Computed values

According to r²SCAN, BaIr3O6 [#12] has a net magnetic moment of 0.10 μB per atom.
According to r²SCAN, ZnTcO3F3 [#31] has a formation energy of -1.94 eV per atom.
According to a hydrogen-like model (on r2SCAN+rVV10's band mass), hydrogen at an interstitial site (H_i) in cadmium metaarsenate [#193] (remark: a hydrogen-like estimate) has an interstitial hydrogen's donor level below the conduction-band bottom, by DD-RSH-CAM of 0.04 eV and a defect's deepest level by DD-RSH-CAM, from the nearer band edge of 0.04 eV.
At the r²SCAN level, CdZn2Sn3O9 [P3c1] shows a volume of 11.7 Å³ per atom.
According to r²SCAN, PdSn2 [F-43m] has a shear modulus of 20 GPa and a Young's modulus of 55 GPa.
According to r²SCAN, In4B9N13 [#187] has a volume of 11.7 Å³ per atom.
According to r²SCAN, Ni7Pt4Zn2In3N2 (114) [#123] (spin-restricted) has a surface energy of 1.36 J/m².
At the r2SCAN+rVV10 level, PdRuSbTe3 [Pca21] shows a shear modulus of 56 GPa and a Young's modulus of 142 GPa.
At the r²SCAN level, CuAs [#194] shows a volume of 18.5 Å³ per atom.
According to r²SCAN, an isolated O solute atom in NiWN2 [#194] has a heat of solution of O on N's site of -1.49 eV, a heat of solution of O on N's site at saturation of 1.15 eV and a change of volume by one atom of O on N's site of 1.0 Å³.
At the G0W0 from r2SCAN level, HgPdO2 [#14] shows a computed excess of the least direct gap over the band gap by G0W0, before the exciton of 0.30 eV.
At the r²SCAN level, Lu8Ge3RuO20 [#1] shows a density of 7.90 g/cm³, an energy above competing phases of 86 meV/atom and a cohesive energy of 6.42 eV/atom.
At the r²SCAN level, ZnH2 [I-42d] shows a volume of 12.0 Å³ per atom.
At the r²SCAN level, Ba2PdPt [#11] shows a density of 7.97 g/cm³, an energy above competing phases of 19 meV/atom, a cohesive energy of 4.19 eV/atom and a states at Fermi level of 0.13 per eV per atom.
According to r²SCAN, YbSiN2 [#122] has a bulk modulus of 153 GPa.
According to HSE06, lithium tetrasilicate [#14] has a computed band gap of 7.25 eV.
At the HSE06 level, K3NaMg6Sn2O12 [#12] shows a computed least direct gap of 5.13 eV.
According to r²SCAN, Ti2Cu2GeSi [#31] has a formation energy of -0.52 eV per atom.
At the a search for surface states (r2SCAN+rVV10) level, Mg3ZnBeTe5 [#1] (remark: may differ on a face or cut of like energy) shows a computed part of the gap that surface states fill of 0.12 eV, a computed reach of filled surface states into the gap of 0.00 eV and a computed reach of empty surface states into the gap of 0.12 eV.
According to r²SCAN, the (0001) surface of Zr2InN [P63/mmc] has a surface energy of 1.86 J/m².
At the r²SCAN level, Pt2B (10-13) [#194] shows a surface energy of 1.28 J/m².
According to HSE06, EuSn(BO3)2 [#148] has a computed band gap of 1.66 eV.
At the r2SCAN, with faces that a learned potential relaxed and DFT didn't level, iridium [#12] shows a formation energy of a 5 nm particle, from slabs that a learned potential relaxed and DFT didn't of 0.393 eV per atom.
According to HSE06, SnSO4 [I41/amd] has a volume of 14.5 Å³ per atom. Measurements on SnSO4 (Pnma) find a volume of 13.87 Å³/atom (diffraction).